{"compound": "CoNi", "space_group": "Pmma, no. 51", "system": "under 9 GPa", "expt.": "Co0.5Ni0.5 (alloy, Fm-3m) at ambient pressure: saturation moment per atom = 1.14 μB", "method": "PBEsol+SOC", "magnetic moment [μB/atom]": 1.16}
{"compound": "Ge3O8Zr", "space_group": "P-42m, no. 111", "method": "DFT (PBEsol)", "enthalpy of formation [eV/atom]": -2.05}
{"compound": "GeMn2V", "space_group": "P4/mmm, no. 123", "system": "(100)-plane biaxial strain: +1.2%", "method": "MACE-MPA-0 (machine-learned potential)", "cell volume per atom [A^3/atom]": 12.4}
{"compound": "vacancy-ordered double perovskite Cl6Cs2Sn", "space_group": "Fm-3m, no. 225", "method": "BLYP", "K_0 [GPa]": 7}
{"compound": "AlO3Ti", "space_group": "Pnma, no. 62", "system": "(001)-plane biaxial strain: +3%", "method": "DFT (PBEsol)", "theoretical bandgap energy [eV]": 0.00}
{"compound": "KNbO6Sc2", "space_group": "R3, no. 146", "method": "DFT (PBEsol)", "enthalpy of formation [eV/atom]": -3.06}
{"compound": "MoPtSe2Te2", "space_group": "Cm, no. 8", "method": "DFT-LDA", "D(E) averaged from about 0.2 eV below to about 0.2 eV above E_F [states/eV per atom]": 0.610}
{"compound": "La4O7Pd", "space_group": "C2/m, no. 12", "system": "-1.5% strain applied along the [100] axis", "method": "r2SCAN meta-GGA", "theoretical bandgap energy [eV]": 0.70}
{"compound": "FeHgPt6", "space_group": "P4/mmm, no. 123", "method": "vdW-DF-C09", "D(E) averaged from about 0.2 eV below to about 0.2 eV above E_F [states/eV per atom]": 0.821, "spin polarization ratio near the Fermi energy [%]": -4.15, "maximum atom-resolved spin moment [μ_B]": 3.155}
{"compound": "Cr7Ir", "space_group": "P4/mmm, no. 123", "system": "same cell size and shape as Co7Ir", "method": "MGGAC", "D(E) averaged from about 0.2 eV below to about 0.2 eV above E_F [states/eV per atom]": 1.124}
{"compound": "Al4CoCu4Ni", "space_group": "Cm, no. 8", "system": "+1% strain applied along the [001] axis", "method": "PET-OMat-S (machine-learned potential)", "cell volume per atom [A^3/atom]": 13.3}
{"compound": "AsHInNa", "space_group": "P63mc, no. 186", "method": "EV93", "conduction-band effective mass [m_0]": 0.12}
{"compound": "CrMgRh2", "space_group": "P4/mmm, no. 123", "method": "AM05", "magnetic moment [μB/atom]": 0.56}
{"compound": "Ag3HfNaTe4", "space_group": "P-43m, no. 215", "method": "AM05", "C44 [GPa]": 5.90, "ν (Hill average)": 0.382, "aggregate compressional wave velocity V_P [km/s]": 2.571, "polycrystalline transverse sound velocity [km/s]": 1.122, "elastic Debye temperature θ_D [K]": 119.2}
{"compound": "Sr2SnH8", "space_group": "C2/m", "method": "r2SCAN meta-GGA", "cell volume per atom [A^3/atom]": 14.7}
{"compound": "AgCr2S4", "space_group": "Fd-3m, no. 227", "system": "up-up-down-down spin configuration", "method": "mBEEF", "magnetic moment [μB/atom]": 0.00}
{"compound": "Ir2CoPdSi2", "space_group": "P3m1", "system": "-1% biaxial strain in the (0001) plane", "method": "HSE06 hybrid DFT", "magnetic moment [μB/atom]": 0.33}
{"compound": "Al3AsBP3", "space_group": "P3m1, no. 156", "method": "HSE06 hybrid DFT", "enthalpy of formation [eV/atom]": -0.39}
{"compound": "GeIrTi", "space_group": "P-6m2, no. 187", "expt.": "GeIrTi (Pnma): Debye temperature = 399 K (polycrystal, calorimetric, T^3 term of low-temperature specific heat)", "method": "HSE06 hybrid DFT", "elastic Debye temperature θ_D [K]": 373.0}
{"compound": "AgNi3Ti8", "space_group": "P4/mmm, no. 123", "method": "PET-OMat-S (machine-learned potential)", "wavenumber of the lowest-lying optical phonon at the Brillouin zone centre (negative if imaginary) [1/cm]": 55.39}
{"compound": "AuC2Pd5", "space_group": "C2, no. 5", "method": "HSE03", "cell volume per atom [A^3/atom]": 13.5}
{"compound": "NbPtS6Sn", "space_group": "P3m1, no. 156", "system": "under 2 GPa", "method": "rev-vdW-DF2", "D(E) averaged from about 0.2 eV below to about 0.2 eV above E_F [states/eV per atom]": 0.271}
{"compound": "BaMg2Cu3", "space_group": "P4/mmm", "method": "DFT (PBEsol)", "C33 [GPa]": 110.1, "C44 [GPa]": 23.21, "ν (Hill average)": 0.291, "aggregate compressional wave velocity V_P [km/s]": 3.914, "polycrystalline transverse sound velocity [km/s]": 2.124, "elastic Debye temperature θ_D [K]": 265.2}
{"compound": "OScSe", "space_group": "P-1, no. 2", "method": "DFT (PBEsol)", "remark": "doubtful: the k-mesh, or the interpolation on it, may be too coarse", "K_0 [GPa]": 37}
{"compound": "Al2Ga4InSb7", "space_group": "R3m, no. 160", "system": "(0001)-plane biaxial strain: -3%", "method": "PET-OMAD-S (machine-learned potential)", "cell volume per atom [A^3/atom]": 28.3}
{"compound": "O8TaV3", "space_group": "R-3, no. 148", "system": "same cell size and shape as TaIr3O8", "method": "r2SCAN meta-GGA", "average nearest-neighbor distance ⟨d_NN⟩ [angstrom]": 2.003, "average V-site bond length (6 nearest neighbors) [angstrom]": 2.010}
{"compound": "Pt5S8Se2", "space_group": "P-3m1, no. 164", "system": "+3% strain applied along the [1-100] axis", "method": "HLE17", "theoretical lowest direct band-gap energy E_dir [eV]": 0.790}
{"compound": "S3SrY2", "space_group": "P-3m1, no. 164", "system": "ordered, space group P-3m1, 17% unlike pairs", "method": "HSE06 hybrid DFT", "remark": "doubtful: it includes the strain energy of another functional's geometry", "enthalpy of formation [eV/atom]": -2.20}
{"compound": "CCrHfZr", "space_group": "P-6m2, no. 187", "method": "DFT (PBEsol)", "cell volume per atom [A^3/atom]": 15.0}
{"compound": "Ga4SnTe7", "space_group": "Pc, no. 7", "method": "DFT (PBEsol)", "conduction-band effective mass [m_0]": 0.30}
{"compound": "Al2CNb6", "space_group": "Immm, no. 71", "system": "same cell size and shape as V6Al2C", "method": "DFT (PBEsol)", "average nearest-neighbor distance ⟨d_NN⟩ [angstrom]": 2.143, "mean first-shell distance ⟨R⟩ for the Nb site [angstrom]": 2.001}
{"compound": "C7H12Cl6N6O6", "space_group": "C2", "system": "at 2 GPa", "expt.": "C7H12Cl6N6O6 (C2) at ambient pressure: volume = 12.30 Å³/atom (295 K, diffraction)", "method": "r²SCAN+D3(BJ)", "cell volume per atom [A^3/atom]": 10.7}